Calculated properties

PBEsol gives LaGaTe2 in Pmc21 an electron effective mass m* of 0.73 m_e.
PBEsol predicts that bct silicon in I4/mmm (uniaxial strain ε = -0.75% along [001]) (remark: doubtful: the gap is so narrow that the bands may be crossed or inverted) has a calculated band gap Eg of 0.13 eV. Measurements on unstrained Si (diamond structure, Fd-3m) find a band gap of 1.1 eV (0 K).
PBEsol predicts that YAuZnAl2 in I4mm has a lowest q = 0 optical phonon frequency ν_opt (minus sign if imaginary) of 87.17 cm⁻¹.
PBEsol gives rhombohedral MgZn₄SeTe₄ in R3m (remark: doubtful) an ε(0) of 10.9.
r²SCAN predicts that Ba6HfO8 in Fm-3m (at 1 GPa) has a lowest q = 0 optical phonon frequency ν_opt (minus sign if imaginary) of 26.52 cm⁻¹, a mean clamped-ion dielectric constant of 3.662, a long-wavelength index of refraction (isotropic average) of 1.913 and an extraordinary minus ordinary refractive index of 0.000.
HSE06 predicts that NbTa2 in Fd-3m has a bulk modulus B of 198 GPa.
r2SCAN+D3(BJ)-ATM gives tetragonal BaPdZn₂Si in I4mm (shear strain of +3% between the [110] and [001] directions) an average DOS within approximately ±0.2 eV of the Fermi level of 0.428 states/eV per atom, an E_strain of 2.189 meV atom⁻¹ and a shear component of the stress tensor of 1.151 GPa.
PBEsol gives ZnSnSb2 in I-42d (-0.75% biaxial strain in the (110) plane) a volume of 30.7 Å3/atom.
LDA predicts that cubic YCu₂Pb in Fm3̄m has a bulk modulus B of 95 GPa.
HSE06 gives LaAg5 in F-43m a bulk modulus B of 75 GPa.
PBEsol gives rhombohedral LaBiO₃ in R3̄ a volume of 16.9 Å3/atom.
PBEsol gives orthorhombic Rb₂TlSbO₄ in Imm2 (lattice parameters set to Rb₂TlPO₄ values) a lowest q = 0 optical phonon frequency ν_opt (minus sign if imaginary) of -40.43 cm⁻¹, a mean clamped-ion dielectric constant of 4.099 and a long-wavelength index of refraction (isotropic average) of 2.025.
rev-vdW-DF2 predicts that 1T-hafnium diselenide in P3̄m1 has a volume of 24.8 Å3/atom.
PBEsol predicts that rhombohedral In₂Ga₂TiN₅ in R3m has a calculated band gap Eg of 0.00 eV.
PBEsol gives TiO2 in C2/m (on the lattice of HfO2) (remark: without LO-TO splitting) a top zone-centre optical mode of 653 cm⁻¹. In the lab, unstrained TiO2 (rutile, P42/mnm) shows a highest zone-centre phonon of 24.78 THz, or 826.6 cm⁻¹ (B2g mode, Raman scattering).
BEEF-vdW gives Sc2NiZn in P4/mmm a calculated band gap Eg of 0.00 eV.
r²SCAN predicts that Ag2CuTaTe4 in P-42m (at 3 GPa) has a volume of 27.9 Å3/atom.
SevenNet-l3i5 (machine-learned potential) gives PdPtH6 in R-3 (-0.8% biaxial strain in the (10-10) plane) a volume of 8.6 Å3/atom.
HSE06 gives trigonal BaCa₂Sb₂ in P3̄m1 (remark: without LO-TO splitting) a top zone-centre optical mode of 184 cm⁻¹.
HSE06 predicts that tetragonal LaCu₂P₂ in I4/mmm has a formation energy from the elements of -0.82 eV per atom.
optB88-vdW predicts that cubic V₃In in Pm3̄n has an average DOS within approximately ±0.2 eV of the Fermi level of 1.987 states/eV per atom.
PBEsol predicts that rock-salt SrO in Fm-3m (at 16 GPa) (remark: without LO-TO splitting) has a top zone-centre optical mode of 283 cm⁻¹. Measurements on SrO (Fm-3m) at ambient pressure find a highest zone-centre phonon of 224 cm⁻¹.
PET-OMat-S (machine-learned potential) gives cubic TaMnFeSn in F4̄3m a bulk modulus B of 217 GPa.
HISS gives tetragonal ordered In₀.₄Al₀.₆P in I4̄m2 (pressurized to 3 GPa) a volume of 21.5 Å3/atom.